DFT results

Crystal; Symmetry; System; Theory; Calculated band-gap energy [eV]; experiment
AgGaO2; P6_3/mmc; cell parameters taken from AgAlO2; HSEsol; 2.32; unstrained AgGaO2 (β, cristobalite type): band gap = 2.18 eV
wurtzite BeO; P63mc; -; r2SCAN meta-GGA; 8.52; band gap = 10.5 eV
C54 TiGe2; -; -; revTPSS; 0.00; band gap = 0 eV (metallic, no gap)
ordered Ga0.5Al1.5O3; R-3; uniaxial strain ∥ [0001]: +1.5%; PBE0@PBE; 7.13; Ga0.5Al1.5O3 (alloy, R-3c): band gap = 7.88 eV (film, XPS energy-loss onset)
cubic GaAs; -; -; PBE0; 1.45; band gap = 1.4 eV (300 K)
CaPdCoP2; I-4m2; -; r2SCAN meta-GGA; 0.00; -
ordered NiIn0.5Al0.5; P4/mmm; -; DFT-LDA; 0.00; -
WMoO6; Pmm2; -; HSE06@PBE; 1.84; -